Simulation summary

At the hybrid DFT (HSE06) level, a neutral N vacancy (site 1 of 3) in HfTa5N6 [P-3m1] (48-atom cell) shows a density of states within about 0.4 eV of the Fermi energy of 0.247 states/eV per atom.
At the DFT (r2SCAN) level, La6HfSc2 [Immm] shows a density of states within about 0.4 eV of the Fermi energy of 1.467 states/eV per atom and a ΔE_mix vs. Immm La2Sc and Immm La2Hf of 0.648 meV atom⁻¹.
At the DFT (r2SCAN) level, Ag7 In3 [C2/m] shows an average volume per atom of 18.7 Å3/atom.
According to r2SCAN-L, S1 Se5 Zr3 [P31m] has a computed direct gap Eg,dir of 1.362 eV.
According to PET-OMat-S+D3(BJ) (machine-learned potential), Cd1 K1 Na1 S4 Sn1 [I-4] (remark: without LO-TO splitting) has a top zone-centre optical mode of 351 cm^-1.
At the HSE12 level, the Bi_Pt defect in Cu3Au-type Pt3In (16.7% Bi-doped) shows a density of states within about 0.4 eV of the Fermi energy of 0.269 states/eV per atom.
At the r2SCAN+D3(BJ) level, the (100) surface of K2CdGeSe4 [I-42m] (4.0 Å film) (remark: doubtful: it includes the strain energy of another functional's geometry) shows a surface energy of 0.35 J/m².
At the PBEsol+SOC level, the C_N defect in Al1 N1 O8 Si1 Y4 [P21/c] (on 1 of 4 sublattice sites) shows a net spin magnetisation per cell of 1 Bohr magnetons, a highest spin moment of any atom of 0.335 Bohr magnetons and a largest orbital moment magnitude on any atom of 0.001 Bohr magnetons.
At the MACE-MPA-0+D3(BJ) (machine-learned potential) level, ordered Hf0.75Zr0.25Cl2 [Cm] (remark: doubtful: it relaxed to a cell whose proportions differ from the given one's by over 8%) shows an enthalpy of formation of -1.77 eV per atom.
At the r2SCAN+SOC level, Sc2 Se1 [P-3m1] shows a density of states within about 0.4 eV of the Fermi energy of 1.076 states/eV per atom.
According to DFT (LDA), the neutral Hf_V defect in Hf2 S4 Se2 V1 [P-3m1] (pure-element reservoirs, 36-atom supercell) (remark: doubtful: it includes the strain energy of another functional's geometry) has a defect formation energy of -2.24 eV.
According to DFT (PBEsol), the Hg_Ga defect (11-fold site) in Co2 Ga3 [P-3m1] (16.7% Hg-doped) has a density of states within about 0.4 eV of the Fermi energy of 0.859 states/eV per atom.
At the r2SCAN+rVV10 level, Al2 Co6 Fe3 In1 [Immm] shows a density of states within about 0.4 eV of the Fermi energy of 0.476 states/eV per atom, a degree of spin polarisation around EF of -22.87 %, a highest spin moment of any atom of 2.989 Bohr magnetons and a ΔE_mix vs. Fm-3m Co2FeAl and Fm-3m Co2FeIn of 13.65 meV atom⁻¹.
At the DFT (PBEsol) level, Co5 Ni1 Pt6 [Immm] shows a length of lattice vector a of 3.765 Å, a unit-cell edge length b of 7.295 Å, a unit-cell parameter c of 11.30 Å, a crystal density of 16.31 g cm⁻³, a mean distance to the closest neighbouring atom of 2.608 Å and a shortest interatomic distance d_min of 2.597 Å.
According to PET-MAD-S 1.6 (machine-learned potential), Ag3 Cu2 [P-3m1] has an average volume per atom of 16.5 Å3/atom.
According to HISS, a substitutional vanadium impurity at the Ge site in Ag2 Ge1 In2 Se6 [Cc] (on 1 of 4 sublattice sites) has a computed maximum gap around the Fermi energy of 1.917 eV, a computed E_LUMO − E_HOMO of 1.917 eV, a net spin magnetisation per cell of 1 Bohr magnetons and a highest spin moment of any atom of 1.141 Bohr magnetons. Experiment gives undoped Ag2 Ge1 In2 Se6 (Cc) a band gap of 1.55 eV (300 K, optical absorption edge).
At the DFT (LDA) level, a (0001) film of Rh2Ni3 (about 10 Å thick ({111} on the underlying cubic axes), with Cu for the outermost Ni) shows a density of states within about 0.2 eV of the Fermi energy of 1.339 states/eV per atom, a degree of spin polarisation around EF of -16.15 % and a highest spin moment of any atom of 0.707 Bohr magnetons.
According to hybrid DFT (HSE06), the (11-20) surface of NaO [P63/mmc] (5.5 Å film) has a surface energy of 0.76 J/m².
At the hybrid DFT (HSE06) level, the In3 Ir1 (100) surface [Pnma] (11.2 Å thick film) shows a computed band-gap energy of 0.00 eV. When bulk In3 Ir1 (P42/mnm) is measured, the band gap is 0 eV (metallic, no gap).
According to DFT (r2SCAN), Ge1 Pb5 Se6 [P-62m] (remark: doubtful: the cell and its end members may not have kept one structure) has a ΔE_mix vs. P63/mmc PbSe and P63/mmc GeSe of 15.32 meV atom⁻¹.
At the DFT (r2SCAN) level, Ga1 Mg4 Rh1 [I4/mcm] shows a density of states within about 0.4 eV of the Fermi energy of 0.352 states/eV per atom.
At the DFT (PBEsol) level, the Fe_Mn defect in L21 MnIr2Ga (on 1 of 8 sublattice sites) shows a substitutional energy of 0.39 eV.
According to DFT (LDA), Cl4 Hf2 S1 Te3 [Cm] has an electron effective mass m* of 0.39 m0.
At the MACE-MPA-0 (machine-learned potential) level, I2 Rb1 Tl1 [R3m] shows an enthalpy of formation of -1.20 eV per atom.
According to rVV10, S6 Se2 Sn3 Ti1 [P-3m1] has a length of lattice vector a of 3.722 Å and a unit-cell parameter c of 23.55 Å.
According to DFT (LDA), As1 P1 Rh1 [P21/c] has a directionally averaged hole effective mass (harmonic mean) of 0.233 m0.
At the LC-ωPBE level, the W_Re defect (7-fold site) in rhenium triiodide [P21/m] (on 1 of 6 sublattice sites) (remark: doubtful: the cells may be in different spin or electronic states, so their differences needn't come from the stated change) shows a computed maximum gap around the Fermi energy of 5.526 eV, a computed E_LUMO − E_HOMO of 5.526 eV and a highest spin moment of any atom of 0.936 Bohr magnetons.
At the DFT (r2SCAN) level, the neutral Zr_V defect in F1 O4 V1 Zr1 [C2/m] (28-atom supercell) shows a net spin magnetisation per cell of 1 Bohr magnetons and a highest spin moment of any atom of 0.411 Bohr magnetons.
According to SG4, the Ga_Au defect in A15 Nb3Au (on 1 of 8 sublattice sites) has a density of states within about 0.4 eV of the Fermi energy of 1.123 states/eV per atom.
At the M11-L level, Ba1 Sb1 Y1 [I4/mmm] shows a density of states within about 0.4 eV of the Fermi energy of 1.363 states/eV per atom.
At the DFT (PBEsol) level, the Fe_Mg defect (4-fold site) in magnesium boron nitride [P63/mmc] (on 1 of 18 sublattice sites) shows a net spin magnetisation per cell of 4.062 Bohr magnetons and a highest spin moment of any atom of 3.256 Bohr magnetons.
According to DFT (PBEsol), the neutral V_Ti defect (site 2 of 2) in C5 O1 Ti6 [C2/m] (pure-element reservoirs, 36-atom supercell) has a defect formation energy of 7.00 eV.